Al2 Ga1 P3, thin film exposing the (010) face, around 12 Å thick, {110} surface in the parent cubic setting, substitutional Sb on the outermost P sites by PBE+D3 -> electron affinity χ 4.08 eV
Ga3 In1 S2 Se2 (space group #156) by PET-OMat-S+D3(BJ) (machine-learned potential) -> bulk modulus B_0 29 GPa
cubic BaSi2 by PBE -> V/N 25.6 Å³/atom; vs observed: BaSi2 (P-3m1): volume 25.20 Å³/atom (diffraction)
Ga1 Li1 S2 (space group #31), (100) surface plane, 9.5 Å thick film by LDA -> electron affinity χ 3.80 eV
CsCl-type RbBr, (110) surface plane, 14.4 Å thick film by PBE+D3 (remark: doubtful: it includes the strain energy of another functional's geometry) -> specific surface energy 0.30 J/m²
Cl4 Cs1 K3 (space group #166) by PBE -> θ_D^el 192.1 K
Cr1 Si2 (space group #139), (110) surface plane, 13.1 Å thick film by r2SCAN (remark: doubtful) -> workfunction 4.17 eV; vs observed: Cr1 Si2 (P6222): work function 3.7 eV
Bi1 Hg2 K2 Sb1 (space group #187), neutral vacant Bi site, 24-atom supercell by HSE06+D3(BJ) (remark: doubtful) -> net magnetic moment of the simulation cell (spin only) 0.500 μB, largest atomic spin magnetic moment 0.061 μB
L10 PdPt (space group P4/mmm), (110) surface, 9.7 Å film by PBEsol -> workfunction 5.47 eV
BaCd11 (space group I41/amd), Ag substituting for Cd (site 2 of 3), 1 in 22 by PBEsol -> substitution energy 0.06 eV
C2 Ge3 Si3 Sn2 (space group #160), (11-20) surface plane, 3.7 Å thick film by vdW-DF-C09 (remark: doubtful) -> electron affinity χ 4.31 eV
CdAg (space group P-6m2), (11-20) surface, 10.5 Å film by PBEsol -> specific surface energy 0.89 J/m²
HfTiN (space group Pmn21), (100) surface, 4.7 Å film by LDA -> density of states N(E) averaged over approximately E_F ± 0.2 eV 0.999 states/eV per atom
Hf2 In1 O7 Y1 (space group #5) by PBEsol -> mean In–neighbor distance (6 nearest neighbors) 2.207 Å, mean Y–neighbor distance (6 nearest neighbors) 2.278 Å
Cd3 S1 Se1 Te1 (space group #156), (11-20) surface plane, 8.7 Å thick film by revPBE -> calculated band-gap energy 1.71 eV
K3SbS4 (space group I-43m), (001) surface, 7.7 Å film by PBEsol -> average distance from each atom to its closest neighbor 2.639 Å, vertical distance between the film's topmost and bottommost nuclei 6.451 Å, shortest interatomic distance d_min 2.340 Å
SiGe3N4O2 (space group P1), neutral Si-on-Ge antisite (site 1 of 3), 30-atom cell, from the pure elements by PBEsol -> E_form -2.62 eV
Al3 Ga5 In2 N10 (space group #6) by PBEsol -> V/N 9.7 Å³/atom
Ge1 Pt2 Si1 (space group #31), (100) surface plane, 3.6 Å thick film by PBEsol -> density of states N(E) averaged over approximately E_F ± 0.2 eV 0.502 states/eV per atom
C2 Mo1 W1 (space group #164) by PBE -> density of states N(E) averaged over approximately E_F ± 0.4 eV 0.302 states/eV per atom
Br4 Mg1 Zn1 (space group #10) by GLLB-SC (remark: doubtful) -> electron band mass 0.75 m_0
Ba1 O6 Sn1 Sr1 Zr1 (space group #216) by PBE -> V/N 14.7 Å³/atom
Nb1 Se2 (space group #194), isolated sheet, layer count 1 by LDA -> density of states N(E) averaged over approximately E_F ± 0.2 eV 0.892 states/eV per atom
costibite CoSbS (space group Pmn21), (100) surface, 9.0 Å film by PBE -> specific surface energy 0.99 J/m²